Simulation summary

With revTPSS, we obtain for monoclinic GaIn2PAs2(010) (Cm) (6.2 Å film) a CBM depth below vacuum of 4.64 eV.

With revPBE, we obtain for trigonal HgCdSSe(11-20) (P3m1) (4.2 Å film) a CBM depth below vacuum of 3.41 eV.

Calculations on trigonal AlTlPAs(11-20) (P3m1) (8.2 Å film) with WC yield a CBM depth below vacuum of 4.10 eV.

With SCAN, we obtain for gallium arsenide(110) (4.0 Å film) a CBM depth below vacuum of 3.67 eV. In the lab, the (110) surface of GaAs (F-43m) shows an electron affinity of 4.07 eV (single crystal, (110) face, photoelectric threshold minus gap).

With r2SCAN meta-GGA, we obtain for tetragonal AlGa4P5(100) (I-4m2) (5.8 Å film) a CBM depth below vacuum of 5.06 eV.

Calculations on a 2D slab of germanium monosulfide with DFT (PBE) yield a CBM depth below vacuum of 3.35 eV.

With DFT-LDA, we obtain for h-magnesium oxide(11-20) (3.5 Å film) a CBM depth below vacuum of 2.49 eV. Measurements on MgO (Fm-3m) find an electron affinity of 1 eV.

Calculations on rhombohedral magnesium germanium nitride(11-20) (R3m) (6.4 Å film) with r2SCAN meta-GGA yield a CBM depth below vacuum of 3.92 eV.

With DFT (PBE), we obtain for monoclinic AlScInYN4(010) (Cm) (7.0 Å film) a CBM depth below vacuum of 2.76 eV.

Calculations on a 2D slab of tetragonal LiO4I (I4_1/a) (4 layers) with r²SCAN+D4 yield a CBM depth below vacuum of 6.56 eV.

Calculations on wurtzite aluminum phosphide(10-10) (P6_3mc) (6.7 Å film) with r2SCAN meta-GGA yield a CBM depth below vacuum of 3.80 eV.

With HSE06 hybrid DFT, we obtain for tetragonal Pb3SSeTe(100) (I4mm) (6.5 Å film) a CBM depth below vacuum of 3.87 eV.

Calculations on trigonal GaInNAs(11-20) (P3m1) (3.6 Å film) with r²SCAN+D3(BJ) yield a CBM depth below vacuum of 3.72 eV.

With r2SCAN meta-GGA, we obtain for the (11-20) surface of YAlO3 (R-3c) (8.0 Å film) a CBM depth below vacuum of 2.09 eV.

Calculations on a 2D slab of orthorhombic In2TeSe (Pmn2_1) (1 layer) with r²SCAN+D3(BJ) yield a CBM depth below vacuum of 4.07 eV.

Calculations on a 2D slab of α-gallium germanium telluride (2 layers) with PBE+D3(BJ) yield a CBM depth below vacuum of 4.14 eV.

Calculations on Ga substituting for Hg in a sheet of HgSO4 (1 in 4) with MS2 (remark: doubtful) yield a CBM depth below vacuum of 5.94 eV.

With DFT-LDA, we obtain for a thin (001)-oriented layer of zirconium silicate (about 8 Å thick, with S for the outermost O) a CBM depth below vacuum of 4.84 eV.

With PBE+D3(BJ), we obtain for the (11-20) surface of Mg2ZnSTe2 (P3m1) (6.5 Å film) a CBM depth below vacuum of 3.37 eV.

With HSE06 hybrid DFT, we obtain for monoclinic hafnium titanate(010) (Pc) (14.2 Å film) a CBM depth below vacuum of 4.27 eV.

Calculations on orthorhombic B3As2Sb(100) (Imm2) (6.9 Å film) with revPBE yield a CBM depth below vacuum of 4.59 eV.

With DFT-LDA, we obtain for a 2D slab of monoclinic Bi3Tl2Pt4I3 (Cm) (1 layer) (remark: doubtful) a CBM depth below vacuum of 3.78 eV.

Calculations on aluminum arsenide(110) (14.1 Å film) with DFT (PBE) yield a CBM depth below vacuum of 4.30 eV. As measured, AlAs (F-43m) has an electron affinity of 3.5 eV (300 K).

With HSE06@PBE, we obtain for a 2D slab of rhombohedral bismuth selenide (2 layers) a CBM depth below vacuum of 4.94 eV.

With HSE06@PBE, we obtain for gallium nitride(10-10) (11.0 Å film) a CBM depth below vacuum of 3.71 eV. When it is measured, the electron affinity is 4.06 eV ((10-10) face, scanning tunnelling spectroscopy in vacuum).

Calculations on trigonal MgCdTe2(11-20) (P3m1) (11.4 Å film) with HSE06@PBE yield a CBM depth below vacuum of 3.33 eV.

With HSE06@PBE, we obtain for trigonal AlGa2P3(11-20) (P3m1) (3.9 Å film) a CBM depth below vacuum of 3.44 eV.

Calculations on a 2D slab of monoclinic MoWSe2Te2 (Cm) (1 layer) with r2SCAN meta-GGA yield a CBM depth below vacuum of 3.67 eV.

Calculations on a 2D slab of trigonal GeSSe (P3m1) (2 layers) with r²SCAN+D3(BJ) (remark: doubtful) yield a CBM depth below vacuum of 6.09 eV.

With r2SCAN meta-GGA, we obtain for a 2D slab of rhombohedral tin telluride (R-3m) (3 layers) a CBM depth below vacuum of 4.09 eV. In experiments on SnTe (cubic, Fm-3m), the electron affinity is 4.5 eV (298 K).

With DFT-LDA, we obtain for monoclinic Zn2Li3SbO6(010) (C2/m) (13.4 Å film) a CBM depth below vacuum of 3.40 eV.

Calculations on the (11-20) surface of Ga5P4As (R3m) (7.8 Å film) with PBE+D3 yield a CBM depth below vacuum of 4.02 eV.